Calculations on Hf2CoPd3Si4 (space group C222) with MACE-MPA-0 (machine-learned potential) yield a volume of 15.0 Å³/atom.

Calculations on platinum dialuminide (PtAl₂) (space group No. 123) with DFT-PBEsol yield a volume of 17.4 Å³/atom. In experiments on PtAl2 (Fm-3m), the volume is 17.20 Å³/atom (diffraction).

With DFT-PBE, we obtain for GeSi₃Zr₂ (space group No. 12) a volume of 17.2 Å³/atom.

With PET-OMAD-S (machine-learned potential), we obtain for O₄TiW (space group No. 65) a volume of 10.7 Å³/atom.

Calculations on Cs3RbLi2In2I12 (space group R3m) with PET-MAD-S 1.6 (machine-learned potential) yield a volume of 41.2 Å³/atom.

With PET-MAD-S 1.6 (machine-learned potential), we obtain for AlIn₃N₆Y₂ (space group No. 38) a volume of 12.7 Å³/atom.

With PBE+U, we obtain for CaO₆SrTi₂ (space group No. 25) (-1.5% biaxial strain in the (001) plane) (remark: doubtful: it relaxed to a cell whose proportions differ from the given one's by over 8%) a volume of 12.0 Å³/atom.

With DFT-PBEsol, we obtain for AgBiMg₂O₄ (space group No. 26) a volume of 13.4 Å³/atom.

With DFT-PBE, we obtain for ZrCo2H4 (space group I41/a) a volume of 7.6 Å³/atom.

Calculations on MoW₂ (space group No. 67) (+3.6% biaxial strain in the (001) plane) with DFT (r2SCAN) yield a volume of 16.6 Å³/atom.

Calculations on Ti2Ag (space group I4/mmm) (at 1.5 GPa) with SevenNet-l3i5 (machine-learned potential) yield a volume of 17.2 Å³/atom.

Calculations on AlC₂LuMg (space group No. 115) with PET-OMAD-S (machine-learned potential) yield a volume of 14.8 Å³/atom.

With DFT-PBE, we obtain for Li2Zn2PAs (space group R3m) (+2.4% biaxial strain in the (0001) plane) a volume of 17.4 Å³/atom.

With DFT-PBEsol, we obtain for Sr2ZrTiO6 (space group Pmm2) a volume of 13.1 Å³/atom.

With DFT-PBE, we obtain for HgSe₄TeZn₄ (space group No. 44) (+1.2% biaxial strain in the (001) plane) a volume of 26.3 Å³/atom.

Calculations on GeMgO₂ (space group No. 38) (at 15 GPa) with DFT (LDA) yield a volume of 10.1 Å³/atom.

Calculations on GeNiPdSi (space group No. 26) with DFT (LDA) yield a volume of 13.6 Å³/atom.

With DFT-PBEsol, we obtain for AlGaN₂ (space group No. 156) (-1.5% biaxial strain in the (0001) plane) a volume of 10.7 Å³/atom.

With DFT-PBE, we obtain for Ni₇PdSi₈ (space group No. 6) (+0.5% biaxial strain in the (010) plane) a volume of 12.6 Å³/atom.

With DFT (r2SCAN), we obtain for Sr3HfTiO7 (space group I4mm) (-2.4% biaxial strain in the (001) plane) a volume of 13.4 Å³/atom.

With MACE-MPA-0 (machine-learned potential), we obtain for K₂O₉W₃ (space group No. 164) (-1% uniaxial strain along [11-20]) a volume of 13.4 Å³/atom.

Calculations on CrCuHfSe₄ (space group No. 10) (-1% uniaxial strain along [001]) with PET-OMat-S (machine-learned potential) yield a volume of 20.7 Å³/atom.

With DFT-PBEsol, we obtain for niobium arsenide (NbAs) (space group No. 194) a volume of 17.5 Å³/atom. As measured, NbAs (I41md) has a volume of 17.39 Å³/atom (diffraction).

With DFT-PBE, we obtain for Mo₂W₃ (space group No. 69) (-2% biaxial strain in the (001) plane) a volume of 15.7 Å³/atom.